{"formula": "L12 Fe3Ga", "case": "uniaxial strain ε = -1.5% along [111]", "xc": "PBEsol", "volume [Å³/atom]": 12, "expt.": "unstrained Fe3Ga (Pm-3m): volume 12.45 Å³/atom (diffraction)"}
{"formula": "MnTiSb2", "sg": "P-3m1", "case": "lattice fixed to that of MnHfSb2", "xc": "HSE06", "density of states within about 0.2 eV of the Fermi level [states/eV per atom]": 0.324, "spin polarisation near the Fermi level [%]": 48.09, "shear modulus (Hill average) [GPa]": 34.30, "Young's modulus (Hill average) [GPa]": 82.93, "elastic constant C11 [GPa]": 88.40, "elastic constant C12 [GPa]": 28.19}
{"formula": "Co2NiCu", "sg": "P21/m", "xc": "PBEsol", "shortest distance from Co to its first shell of neighbours [Å]": 2.415, "longest distance from Co to its first shell of neighbours [Å]": 2.513}
{"formula": "RuCu4Al2", "sg": "I4mm", "xc": "PBEsol", "energy of formation [eV/atom]": 0.1}
{"formula": "ordered Hg0.4Mg0.6S0.8Se0.2", "sg": "R3m", "case": "[11-20]–[0001] shear strain: +3%", "xc": "WC", "theoretical smallest direct gap [eV]": 0.676}
{"formula": "InBi", "sg": "P-6m2", "case": "uniaxial strain ε = +1% along [0001]", "xc": "LDA", "remark": "doubtful: the k-mesh, or the interpolation on it, may be too coarse", "density of states within about 0.2 eV of the Fermi level [states/eV per atom]": 0.544}
{"formula": "Fe6GaTl", "sg": "P4/mmm", "case": "+0.75% biaxial strain in the (001) plane", "xc": "r2SCAN", "density of states within about 0.2 eV of the Fermi level [states/eV per atom]": 0.562, "spin polarisation near the Fermi level [%]": -37.02, "largest spin moment on one atom [μB]": 2.743, "orbital moment of the most magnetic element [μB]": 0.063, "energy relative to the unstrained cell [meV/atom]": 0.689, "mean in-plane stress, positive in tension [GPa]": 0.774}
{"formula": "MgRh2S4", "sg": "Fd-3m", "xc": "PBEsol", "shear modulus (Hill average) [GPa]": 34.08, "Young's modulus (Hill average) [GPa]": 92.56, "elastic constant C11 [GPa]": 140.3, "elastic constant C12 [GPa]": 93.02, "elastic constant C44 [GPa]": 43.56}